Benchmark for C7H8N4S (P21)

Volume
- calculated, rVV10: 9.954 Å³/atom
- calculated, HSE06+D3(BJ): 10.14 Å³/atom
- calculated, PET-MAD-S 1.6+D3(BJ) (machine-learned potential): 10.04 Å³/atom
- calculated, HSE06+D3: 10.16 Å³/atom
- calculated, r²SCAN+D3(BJ): 9.946 Å³/atom
- calculated, r²SCAN+rVV10: 9.85 Å³/atom
- calculated, MACE-MPA-0+D3(BJ) (machine-learned potential): 10.57 Å³/atom
- measured: 10.49 Å³/atom (296 K, diffraction)